DFT results

GaAlNSb [P-6m2]; PBE; V/N 21 Å3/atom
hexagonal MoS2Se2W [P-6m2, no. 187], under biaxial strain of -4.5% in the (0001) plane; GFN1-xTB (tight binding); V/N 17 Å3/atom
orthorhombic cobalt nickel boride (CoNiB) [Fmmm, no. 69], under 16 GPa pressure; PBEsol; V/N 8 Å3/atom
Hf3ZrN4 [C2/m], -1.5% uniaxial strain along [010]; r²SCAN; V/N 12 Å3/atom
monoclinic PtS2Se2Ti [P2/m, no. 10]; MACE-MPA-0+D3(BJ) (machine-learned potential); V/N 20 Å3/atom
cubic caesium tin bromide, under biaxial strain of -0.5% in the (110) plane; PBEsol; V/N 38 Å3/atom
MgZrTa2O8 [P2]; MACE-MPA-0 (machine-learned potential); V/N 12 Å3/atom
monoclinic Mo2S5Se3Ta2 [Pm, no. 6]; PBE+D3(BJ); V/N 19 Å3/atom
TiNb2TaO8 [Pm]; PBEsol; V/N 11 Å3/atom
TiTaRu2 [P4/mmm], -0.5% uniaxial strain along [001]; PBEsol; V/N 15 Å3/atom
tetragonal La2Mn2O3Se2 [I4/mmm, no. 139], under uniaxial strain of -3% in the [100] direction; MACE-MPA-0 (machine-learned potential); V/N 19 Å3/atom
orthorhombic scandium gallium aluminum arsenide (Sc2GaAl2As5) [Imm2, no. 44]; PBEsol; V/N 25 Å3/atom
CsK3 [Fm-3m]; PBE+D4; V/N 84 Å3/atom
PbSnSeTe [P4/mmm]; PBE; V/N 32 Å3/atom
cubic cesium rubidium hafnium chloride (CsRbHfCl6) [F-43m, no. 216]; PBE; V/N 33 Å3/atom
trigonal C4Si2Ta3Ti3 [P3m1, no. 156], under biaxial strain of -0.8% in the (0001) plane; PET-OMat-S (machine-learned potential); V/N 12 Å3/atom
calcite-type gallium orthoborate [R-3c, no. 167], under uniaxial strain of -1% in the [1-100] direction; PET-OMAD-S (machine-learned potential); V/N 9 Å3/atom; vs expt.: unstrained GaBO3 (R-3c): volume = 8.53 Å³/atom (100 K, diffraction)
orthorhombic lead hafnium niobium oxide (Pb3HfNb2O9) [Cmmm, no. 65]; WC; V/N 14 Å3/atom
triclinic KGdMo2O8 (potassium gadolinium double molybdate) [P-1, no. 2]; PBE+U; V/N 15 Å3/atom; vs expt.: KGdMo2O8 (Pbcn): volume = 15.51 Å³/atom (293 K, diffraction)
Hg5S3Se2 [R3m], +2% biaxial strain in the (0001) plane; PBEsol; V/N 27 Å3/atom
Hf4C3N [Cmmm]; PBEsol; V/N 12 Å3/atom
cubic ordered K1.5Li0.5O [Pn-3m, no. 224], under 12 GPa pressure; PBEsol; V/N 15 Å3/atom
hexagonal intermetallic CaPb2 [P63/mmc, no. 194]; LDA; V/N 29 Å3/atom
orthorhombic ordered InAs0.75Sb0.25 [Amm2, no. 38], under biaxial strain of -3% in the (001) plane; PBE; V/N 30 Å3/atom
cubic sodium silver lithium sulfide (NaAg3Li4S4) [P-43m, no. 215], under biaxial strain of +2% in the (001) plane; PBE; V/N 19 Å3/atom
linnaeite (cobalt(II,III) sulfide); MACE-MPA-0 (machine-learned potential); V/N 14 Å3/atom; vs expt.: volume = 14.91 Å³/atom (diffraction)
orthorhombic barium hafnium tin oxide (Ba3Hf2SnO9) [Cmmm, no. 65], under 10 GPa pressure; PET-OMAD-S (machine-learned potential); V/N 13 Å3/atom
hexagonal zirconium tantalum aluminum carbide (ZrTa8AlC6) [P-6m2, no. 187]; PBEsol; V/N 13 Å3/atom
monoclinic yttrium mercury zirconium oxide (Y2HgZrO6) [P21/c, no. 14]; PBE; V/N 15 Å3/atom
hexagonal AsCl2KSr2 [P-6m2, no. 187]; revPBE; V/N 34 Å3/atom
orthorhombic Fe6GdGe5Si [Cmcm, no. 63]; PBE+U; V/N 14 Å3/atom
cubic intermetallic Cu4SnIn [F-43m, no. 216], under 8 GPa pressure; PET-MAD-S 1.6 (machine-learned potential); V/N 14 Å3/atom